{"compound": "monoclinic B2NAs", "space_group": "C2/m, no. 12", "system": "(0 1 0) surface plane, 5.3 Å thin film", "method": "r2SCAN meta-GGA", "theoretical minimum direct band gap [eV]": 0.652}
{"compound": "orthorhombic ordered Mg0.25Zn0.75O", "space_group": "Amm2, no. 38", "method": "HSE06@PBE", "theoretical minimum direct band gap [eV]": 2.994, "experiment": "Mg0.25Zn0.75O (alloy, P63mc): band gap 3.83 eV (film, optical absorption)"}
{"compound": "beta-tin nitride", "system": "(0001) surface plane, 8.6 Å thin film", "method": "HSEsol", "theoretical minimum direct band gap [eV]": 0.972, "experiment": "bulk Sn3N4 (γ, spinel, Fd-3m): band gap 1.55 eV"}
{"compound": "gallium arsenide (GaAs)", "system": "(1 1 0) surface plane, 4.0 Å thin film", "method": "DFT-LDA", "theoretical minimum direct band gap [eV]": 1.842, "experiment": "bulk GaAs (zincblende, F-43m): band gap 1.42 eV (297 K, earlier measurement quoted from literature)"}
{"compound": "Na2Te", "space_group": "Fm-3m", "system": "(111) surface, 8.2 Å film", "method": "PBE0@PBE", "theoretical minimum direct band gap [eV]": 3.737}
{"compound": "silicon (Si)", "system": "(0 0 1) surface plane, 15.0 Å slab, dangling bonds saturated with H", "method": "HSE06@PBE", "theoretical minimum direct band gap [eV]": 1.626, "experiment": "bulk Si (Fd-3m): smallest direct gap 3.4 eV (300 K)"}
{"compound": "rhombohedral ordered InSe0.5S0.5", "space_group": "R3m, no. 160", "system": "nanosheet, 2-layer", "method": "HSE06@PBE", "theoretical minimum direct band gap [eV]": 1.907}
{"compound": "monoclinic Pb6S5Se", "space_group": "C2/m, no. 12", "system": "(1 0 0) surface plane, 12.6 Å thin film", "method": "HSE06@PBE", "theoretical minimum direct band gap [eV]": 1.444}
{"compound": "tetragonal hafnia (HfO2)", "space_group": "P4_2/nmc, no. 137", "system": "(1 0 0) surface plane, 14.4 Å thin film", "method": "WC", "theoretical minimum direct band gap [eV]": 3.768, "experiment": "bulk HfO2 (phase not stated): smallest direct gap 5.9 eV"}
{"compound": "BiSb5Te9", "space_group": "Cm", "method": "HSEsol", "theoretical minimum direct band gap [eV]": 0.377}
{"compound": "β-NaFeO2-type lithium thiogallate", "system": "(0 1 0) surface plane, 7.9 Å thin film", "method": "PBE0@PBE", "theoretical minimum direct band gap [eV]": 4.789, "experiment": "bulk LiGaS2 (orthorhombic Pna21): band gap 4.15 eV (single crystal, optical absorption)"}
{"compound": "orthorhombic ordered Sb2Se2.5S0.5", "space_group": "Pmn2_1, no. 31", "system": "nanosheet, 1 layer thick", "method": "revPBE+D3", "theoretical minimum direct band gap [eV]": 0.990}
{"compound": "trigonal ordered CuGa0.5Al0.5O2", "space_group": "P-3m1, no. 164", "system": "(10-10) surface plane, 12.6 Å thin film", "method": "HSE03", "theoretical minimum direct band gap [eV]": 2.717}
{"compound": "tetragonal In3P2As", "space_group": "I-4m2, no. 119", "method": "PBE+D4", "theoretical minimum direct band gap [eV]": 0.323}
{"compound": "orthorhombic Li2Sr2CTe", "space_group": "Pmn2_1, no. 31", "system": "(1 0 0) surface plane, 8.2 Å thin film", "method": "HSE06@PBE", "theoretical minimum direct band gap [eV]": 0.650}
{"compound": "germanium (Ge)", "system": "(1 1 1) surface plane, 13.3 Å slab, dangling bonds saturated with H", "method": "HSE06 hybrid DFT", "theoretical minimum direct band gap [eV]": 0.912}
{"compound": "rhombohedral Pb4SnSe4Te", "space_group": "R3m, no. 160", "system": "(11-20) surface plane, 4.3 Å thin film", "method": "HSE06 hybrid DFT", "theoretical minimum direct band gap [eV]": 1.866, "experiment": "bulk Pb4SnSe4Te (alloy, Fm-3m): band gap 0.14 eV (300 K, handbook value)"}
{"compound": "trigonal Sc2Ge2Se5", "space_group": "P-3m1, no. 164", "system": "nanosheet, 1 layer thick", "method": "rVV10", "theoretical minimum direct band gap [eV]": 1.066}
{"compound": "Al3B2P2As3", "space_group": "R3m", "system": "(11-20) surface, 7.5 Å film", "method": "DFT (PBEsol)", "theoretical minimum direct band gap [eV]": 1.020}
{"compound": "monoclinic Al2B2As3Sb", "space_group": "Cm, no. 8", "system": "(0 1 0) surface plane, 9.3 Å thin film", "method": "DFT (PBEsol)", "theoretical minimum direct band gap [eV]": 0.595}
{"compound": "monoclinic ordered Ga0.8Al0.2As0.8Sb0.2", "space_group": "Cm, no. 8", "system": "(0 1 0) surface plane, 8.1 Å thin film", "method": "DFT (PBEsol)", "theoretical minimum direct band gap [eV]": 0.863}
{"compound": "tetragonal zirconium dioxide", "system": "(1 0 0) surface plane, 3.6 Å thin film", "method": "PBE0@PBE", "theoretical minimum direct band gap [eV]": 6.232, "experiment": "ZrO2 (tetragonal, P42/nmc): smallest direct gap 5.87 eV (film, nanostructure, 5 nm layers in Al2O3 nanolaminate, Al2O3 absorption subtracted, optical transmission and reflection)"}
{"compound": "monoclinic BiSb3SeTe5", "space_group": "Cm, no. 8", "method": "r2SCAN+D3(BJ)", "theoretical minimum direct band gap [eV]": 0.553}
{"compound": "rhombohedral Li4CdP2", "space_group": "R-3m, no. 166", "system": "(11-20) surface plane, 6.6 Å thin film", "method": "HSE06@PBE", "theoretical minimum direct band gap [eV]": 1.741}